DFT results

Calculations on ilmenite sodium metabismuthate in R-3 with DFT-PBEsol yield a calculated density of 6.403 g/cm^3, an average nearest-neighbor distance of 2.157 Å, a unit cell dimension a of 5.606 Å, a c lattice constant of 16.01 Å and a mean interatomic distance between sodium and its 6 nearest neighbouring atoms of 2.456 Å. As measured, it has a density of 6.5 g/cm³ (given as relative density) and a = 5.56, c = 16.02 Å (diffraction).
With DFT-PBEsol, we obtain for the (100) surface of HfTiO4 in C2/m (10.1 Å film) an ionisation energy of 5.98 eV.